DFT results

crystal  space group  case  method  remark  result  measured
W$_3$CrCu$_2$B  #227  -  PBE  -  largest local spin magnetic moment μ$_{spin}$ 0.590 Bohr magnetons  -
ordered GaP$_{0.5}$As$_{0.5}$  #156  -  HSE06  -  calculated minimum direct energy gap 1.547 eV  GaP0.5As0.5 (alloy, F-43m): smallest direct gap 2.04 eV (polycrystal, 1e+17 carriers per cm³, 300 K, electroreflectance)
In$_5$GaP$_6$  #157  -  PET-OMat-S (machine-learned potential)  without LO-TO splitting  highest Γ-point phonon frequency 333 cm-1  -
RuCo  #221  -  RPBE  doubtful: it includes the strain energy of another functional's geometry  ΔH$_f$ 0.36 eV/atom  -
Cu2CdSnO4  P-3m1  -2% uniaxial strain along [1-100]  PBEsol  -  near-E$_F$ spin polarization -34.31 %; largest local spin magnetic moment μ$_{spin}$ 0.175 Bohr magnetons; applied uniaxial stress (σ > 0 for tension) -1.738 GPa  -
TlAlF$_4$  #123  +3% [001] uniaxial strain  PBEsol  -  average transverse strain -0.424 %  -
FeSb$_2$  #58  -  PBEsol  -  minimum optical phonon frequency ω$_{min}$ at the Γ point (imaginary modes negative) 89.41 cm-1  -
Ge3SSeTe  P3m1  -2.25% biaxial strain in the (11-20) plane, other dimensions held  PBE  -  calculated minimum direct energy gap 0.456 eV  -
MgCd$_2$ZnS$_4$  #156  -  r2SCAN+D3(BJ)  doubtful: it includes the strain energy of another functional's geometry  ΔH$_f$ -1.07 eV/atom  -
Mg$_3$Cd$_3$Zn$_2$S$_8$  #12  -  PET-OMat-S (machine-learned potential)  -  minimum optical phonon frequency ω$_{min}$ at the Γ point (imaginary modes negative) 11.79 cm-1  -
GeHfO$_4$  #187  -  PBEsol  -  mean atomic volume 25.2 Å³/atom  GeHfO4 (I41/a): volume 10.34 Å³/atom (diffraction)
CoTiF$_6$  #225  -4.5% biaxial strain parallel to (001)  r²SCAN  not the ground state  total magnetic moment per atom 0.38 Bohr magnetons per atom  -
Rb$_2$SnCl$_6$  #225  at a pressure of 1 GPa  HSE06  -  calculated energy gap 3.73 eV  Rb2SnCl6 (Fm-3m) at ambient pressure: optical gap 4.42 eV (powder, diffuse reflectance)
Hf2TiN3  Immm  +1.5% biaxial strain in the (010) plane  PET-MAD-S 1.6 (machine-learned potential)  -  strain energy E$_s$ 8.272 meV/atom; average in-plane stress (tensile positive) 7.626 GPa  -
Fe$_2$PtMn$_9$  #123  -  LDA  doubtful  N(E) within ~0.4 eV of E$_F$ 1.440 states/eV per atom  -
1T-HfS$_2$  #164  -  r²SCAN  -  harmonic mean of the directional hole effective masses 0.660 m0  -